Computed values

As measured, InAgS2 (I-42d) has a band gap of 1.87 eV (chalcopyrite, direct). When chalcopyrite InAgS2 in I-42d, #122 is calculated with HSE06, the calculated bandgap is 1.5 eV.
When GaAlS2Se in Cm is calculated with HSE06, the shear sound speed (polycrystalline) is 2.536 km s⁻¹ and the Debye temperature from elastic constants is 291.9 K.
When hcp Co in P63/mmc is calculated with rMS-RPBEl (remark: doubtful), the average Fermi velocity is 3.538 10⁵ m/s.
We ran SevenNet-l3i5 (machine-learned potential) on CoNi6Sb in P-6m2, #187 and found that its average volume per atom is 12 Å³ per atom.
When ZnBaO2 in Cmcm, #63 ((010) biaxial strain, ε = -1%) is calculated with PBEsol (remark: without LO-TO splitting), the highest optical phonon frequency at Γ is 642 1/cm.
When In3Ir2Zr3 in P-62m, #189 is calculated with SevenNet-l3i5 (machine-learned potential), the bulk modulus B0 is 126 GPa.
We ran PBEsol on Al3Ru4Nb in Pmmm, #47 and found that its bulk modulus B0 is 229 GPa.
We ran r²SCAN+D3(BJ) on Zn3CdSe2Te2 in R3m, #160 (+0.75% [11-20] uniaxial strain) and found that its average volume per atom is 27 Å³ per atom.
We ran PBE0-1/3+SOC on Cs3H2F in Immm and found that its average volume per atom is 30 Å³ per atom.
We ran r²SCAN on VTaGe2Si2 in C2/m, #12 and found that its EPC constant λ is 0.282 and its average distance an electron travels between collisions at 300 K is 10.84 nm.
We ran r²SCAN on Al2In3P4Sb in Imm2, #44 and found that its orientationally averaged effective hole mass (harmonic average) is 0.359 m₀.
Measurements on unstrained BiO2 (C2/c) find an optical gap of 2.0 eV (at an unstated temperature). When BiO2 in C2/c, #15 (+3% [001] uniaxial strain) is calculated with r²SCAN+D4, the calculated Eg^dir is 1.838 eV.
When AlZr2 in I4/mmm, #139 (lattice parameters set to Ti2Al values) is calculated with HSE06, the N(E) within ~0.2 eV of EF is 0.476 states/eV per atom and the average Fermi velocity is 5.781 10⁵ m/s.
When BaCl4 in P-1, #2 is calculated with PBEsol, the bulk modulus B0 is 18 GPa.
When Sn2CaS3 in P-3m1, #164 is calculated with LDA (remark: without LO-TO splitting), the highest optical phonon frequency at Γ is 261 1/cm.
When MoNiF6 in R-3, #148 is calculated with r²SCAN (remark: without LO-TO splitting), the highest optical phonon frequency at Γ is 616 1/cm.
We ran r²SCAN on RbCsH2Cl4 in I422, #97 and found that its CBM effective mass is 0.44 m₀.
When CuNiHf in I4mm, #107 is calculated with PBEsol, the bulk modulus B0 is 165 GPa.
We ran SCAN on SrBaAg2Sb2 in P-4m2, #115 and found that its CBM effective mass is 0.08 m₀.
We ran AM05 on CuAuPtTi in I-4m2, #119 and found that its N(E) within ~0.2 eV of EF is 0.797 states/eV per atom and its average Fermi velocity is 1.638 10⁵ m/s.
In experiments on SiS2 (I-42d), the volume is 21.34 Å³/atom (diffraction). When tetragonal SiS2 is calculated with r²SCAN, the average volume per atom is 22 Å³ per atom.
We ran B3LYP on ZnMg3O4 in Cmmm, #65 ((001) biaxial strain, ε = +2%) and found that its calculated Eg^dir is 5.522 eV.
Measurements on GaInO3 (β-Ga2O3 type, C2/m) find a band gap of 3.3 eV (approximate). We ran HISS on GaInO3 II and found that its calculated bandgap is 4.4 eV.
When PdTeSe in P2_1/c, #14 (+0.8% [010] uniaxial strain) is calculated with rVV10, the lowest zone-center optical phonon frequency (negative if imaginary) is 51.88 1/cm.